formula, symmetry, case, theory, remark, calculated bandgap energy [eV], expt.
OsAl2, I4/mmm, -, B3LYP, -, 1.3, -
BaHgS2, Pmc21, -, revTPSS, -, 1.2, -
scacchite (MnCl2), R-3m, -, B3LYP, it relaxed far from the starting structure, 5.2, -
Eu2O6S, C2/c, -, HSEsol, -, 3.1, -
AgBiBr6Cs2 double perovskite, -, -, HSEsol, -, 2.0, "band gap = 1.95 eV (double perovskite, diffuse reflectance)"
AsI3, R-3, on the r2SCAN+rVV10 structure, HSE06 with spin-orbit coupling, -, 2.4, "band gap = 2.08 eV (293 K, indirect, optical absorption)"
wurtzite InN, P63mc, -, BEEF-vdW, -, 0.0, "band gap = 0.7 eV (300 K, direct)"
spinel CuS4V2, -, -, r²SCANh, -, 0.0, "band gap = 0 eV (spinel, a metal, no gap)"